Simulation summary

| Formula | Symmetry | System | lab value | Method | Remark | Calculated lowest direct band-gap energy E_dir [eV] |
|---|---|---|---|---|---|---|
| InGaSe2 | R3m | - | - | TPSS | - | 0.481 |
| CdSe | - | film with its surfaces parallel to the (110) planes, ~9 Å thick | - | DFT (r2SCAN) | - | 1.784 |
| (110) chalcopyrite SnZnSb₂ surface | - | 8.9 Å thin film | bulk SnZnSb2 (I-42d): band gap 0.4 eV | HSE03 | - | 0.999 |
| rock-salt AgCl | Fm-3m | (001) surface, 8.2 Å film | bulk AgCl (Fm-3m): smallest direct gap 5.1 eV (roughly, at an unstated temperature, from the absorption edge) | WC | - | 2.504 |
| HfSSe | Cm | 2D sheet, 1-layer slab | - | PBE+D3(BJ) | - | 0.840 |
| SiO₂ | - | film with its surfaces parallel to the (0001) planes, approximately 7 Å thick, with S on the outermost O sites | - | HSE06@PBE | - | 4.035 |
| sinoite (Si₂N₂O) | - | (010)-oriented surface, 5.5 Å thin film | - | DFT (r2SCAN) | - | 3.324 |
| (112̄0) LuLaO₃ surface | P3m1 | 3.7 Å thin film | LuLaO3 (Pnma): optical gap 5.6 eV (at an unstated temperature, on a single crystal) | DFT-PBEsol | - | 3.031 |
| (001) TiHfO₄ surface | P2/c | 5.0 Å thin film | - | HSEsol | - | 4.458 |
| bridgmanite (MgSiO₃) | Pnma | (001)-oriented surface, 9.5 Å thin film | bulk MgSiO3 (enstatite, Pbca): band gap 8.8 eV (300 K, normal-incidence specular reflectance) | HSE06@PBE | - | 5.472 |
| (010) SnGeO₄ surface | P2₁/c | 9.4 Å thin film | - | PBE0@PBE | - | 3.777 |
| Hf₃S₅Se | R3 | 2D sheet, number of layers: 2 | bulk Hf3S5Se (alloy, P-3m1): band gap 1.73 eV (300 K, optical absorption edge) | PBE+D3(BJ) | - | 1.557 |
| monoclinic ZrLi₂O₃ | - | - | smallest direct gap 5.5 eV (powder, UV-vis diffuse reflectance) | HSE06@PBE | - | 5.855 |
| PbZrS3 | Pnma | (010) surface, 5.6 Å film | - | DFT (LDA) | - | 1.494 |
| (112̄0) PtPdF₆ surface | R3̄ | 7.9 Å thin film | - | DFT-PBE | doubtful: the gap is so narrow that the bands may be crossed or inverted | 0.109 |
| α-PbF2 | Pnma | (010) surface, 3.9 Å film | bulk PbF2 (cubic, Fm-3m): band gap 5.0 eV | PBE0@PBE | - | 6.591 |
| B1 LiBr | - | - | band gap 7.6 eV (NaCl structure) | HSE06@PBE | - | 6.291 |
| (010) VTlO₃ surface | Pbcm | 11.0 Å thin film | - | r2SCANh | - | 3.724 |
| (112̄0) ZnGaInO₄ surface | R3m | 6.7 Å thin film | bulk ZnGaInO4 (R-3m): band gap 3.27 eV (powder, optical gap) | DFT-PBE | - | 1.622 |
| (001) scheelite ThGeO₄ surface | - | 8.6 Å thin film | - | DFT (r2SCAN) | - | 4.516 |
| (010) Nb₂O₅ surface | Pmmn | 6.5 Å thin film | bulk Nb2O5 (orthorhombic, Pbam): band gap 3.5 eV | DFT (r2SCAN) | - | 3.219 |
| H₅As₃O₁₀ | P1̄ | 2D sheet, number of layers: 2 | - | HSE06@PBE | - | 5.123 |
| (112̄0) In₃As₂Sb surface | P3m1 | 4.4 Å thin film | - | hybrid DFT (HSE06) | - | 2.208 |
| vacancy-ordered double perovskite HfCs₂Cl₆ | - | - | optical gap 5.6 eV (powder, photoluminescence excitation maximum of the intrinsic 375 nm emission) | HSE06@PBE | - | 5.781 |
| (112̄0) ZnHgTe₂ surface | R3m | 6.7 Å thin film | - | hybrid DFT (HSE06) | - | 1.827 |
| (110) zinc-blende SiGe surface | - | 7.9 Å thick hydrogen-passivated film | - | HSEsol | - | 1.826 |
| (010) HfY₂GeO₇ surface | Cm | 13.9 Å thin film | - | DFT-PBE | - | 3.798 |
| (112̄0) PtK₂C₂ surface | P3̄m1 | 10.2 Å thin film | - | DFT (LDA) | - | 0.696 |
| (101) InKTe₂ surface | I4/mcm | 11.4 Å thin film | - | RPBE+D3 | - | 1.457 |
| (110) beta-V₂Zn₂O₇ surface | C2/m | 5.0 Å thin film | - | hybrid DFT (HSE06) | - | 4.014 |
| příbramite (CuSbSe₂) | - | (010)-oriented surface, 6.1 Å thin film | - | DFT-PBEsol | - | 0.826 |
| Sn2GeSi | R3m | (11-20) surface, 8.6 Å film, hydrogen-capped | - | hybrid DFT (HSE06) | - | 1.794 |